DFT results

[r²SCAN+rVV10] NaSH (P4/nmm): mass density = 1.68 g/cm³, E_hull (compound itself excluded from the hull) = 32 meV atom⁻¹, cohesive energy of the solid = 2.97 eV/atom; vs measured: NaSH (R-3m): density = 1.79 g/cm³ (given as specific gravity)
[r²SCAN+U (on a learned potential's structures, which DFT didn't relax again where its forces were small, with any size correction from that potential's own relaxations)] Ac4Co3WO12 (P21/c), ion: O, by: vacancy, directions: 3 (remark: here with no correction for the supercell's size): 3D O vacancy migration barrier = 0.35 eV
[DFT (r2SCAN)] Nb-Os-Al compound Nb2OsAl3 (P6_3/mmc): mass density = 8.16 g/cm³, E_hull (compound itself excluded from the hull) = -15 meV atom⁻¹, cohesive energy of the solid = 5.80 eV/atom, DOS at the Fermi level = 0.56 per eV per atom
[DFT (r2SCAN)] neodymium rhenium oxide (Nd2ReO5) (I4/m): formation energy per atom = -3.02 eV/atom
[DFT (r2SCAN)] Mg-Rh-Sn compound MgRhSn2 (P2_1/c), (11-2) surface: specific surface energy = 0.59 J/m²
[DFT (r2SCAN)] CaScIr (P4/nmm), (001) surface: specific surface energy = 0.55 J/m²
[r²SCAN+U] FeGaAs2O8 (I-4): modulus of elasticity in shear = 13 GPa, Young's modulus = 32 GPa
[optB86b-vdW] cubic GeTe (Fm-3m): formation energy per atom = -0.09 eV/atom; vs measured: GeTe (R3m): formation enthalpy = -7.8 kcal/mol (298 K)
[DFT (r2SCAN)] cesium titanium sulfide (Cs3TiS3) (C2/m): cell volume per atom = 35.8 Å³/atom
[hybrid DFT (HSE06)] scandium niobium oxide (ScNb3O6) (R-3): calculated E_gap = 1.04 eV
[OFR2] iron arsenide (Fe5As4) (I4/m): mass density = 7.53 g/cm³, DOS at the Fermi level = 0.39 per eV per atom
[DFT (r2SCAN)] rock-salt ScAs: cell volume per atom = 20.5 Å³/atom; vs measured: volume = 20.39 Å³/atom (diffraction)
[r²SCAN+rVV10] yttrium aluminum telluride (YAl3Te6) (P-31c), (3-1-21) surface: specific surface energy = 0.34 J/m²
[learned potential, on a structure that it relaxed and DFT didn't] (10-10) alpha-MnAs surface, slab: large: MLIP adsorption energy of O (MLIP-relaxed structure, no DFT relaxation) = 0.46 eV
[r²SCAN+rVV10] potassium yttrium sulfide (KYS2) (R-3m): modulus of elasticity in shear = 32 GPa, Young's modulus = 79 GPa
[DFT (PBEsol)] VRe4B3 (I4/mcm), (112) surface: specific surface energy = 3.03 J/m²
[r²SCAN+rVV10] ZnIn2Se4 (I-4): cell volume per atom = 26.8 Å³/atom; vs measured: volume = 26.60 Å³/atom (diffraction)
[DFT (r2SCAN)] rubidium tin oxide (Rb2SnO3) (Cmcm): mass density = 4.88 g/cm³, E_hull (compound itself excluded from the hull) = -43 meV atom⁻¹, cohesive energy of the solid = 3.97 eV/atom
[r²SCAN+U] AlCoBe3LaO7 (P31c), neutral oxygen vacancy, μ_O at the O-rich limit: defect formation enthalpy ΔHf = 6.33 eV
[G0W0 with spin-orbit coupling] Ba2CdTe3 (Pnma): calculated E_gap = 2.46 eV
[HSE06+D3] RbGeP (R3m): calculated E_gap = 1.24 eV
[hybrid DFT (HSE06)] lead bismuth oxide (PbBi2O4) (P1): Eg (HSE06, freestanding monolayer) = 2.67 eV
[HSE06 with spin-orbit coupling where it matters, over all directions] Ca3CdO4 (I4/mmm): electron band mass = 0.36 m₀
[r²SCAN+rVV10] thallium titanium oxide (Tl4TiO4) (I-4): hydrogenic acceptor ionization energy EA = 52.9 meV, hydrogenic acceptor radius = 8.4 Å, ε_static (point-charge screening) = 16.1
[DFT (r2SCAN)] Zr2CO (R-3m): compression modulus = 209 GPa
[DFT (r2SCAN)] GaMgIO6 (P321): net spin moment = 0.00 Bohr magnetons per atom
[r²SCAN+U+rVV10] AlNi4Mg12Ca2LiO20 (P-1): formation energy per atom = -2.67 eV/atom
[DFT (r2SCAN)] tantalum tungsten carbide (Ta3W4C3) (P4/nmm): formation energy per atom = -0.41 eV/atom
[r²SCAN+rVV10] Ga2MgTeSe3 (P1): net spin moment = 0.00 Bohr magnetons per atom
[HISS] LuBaHO2 (Imma): calculated HISS band gap = 4.69 eV, calculated excess of the smallest direct bandgap over the fundamental bandgap at the HISS level = 0.59 eV
[r²SCAN+U+rVV10] CuZrO3 (P21/c): formation energy per atom = -2.52 eV/atom
[DFT (r2SCAN)] palladium platinum boride (Pd2PtB) (Pnma): compression modulus = 210 GPa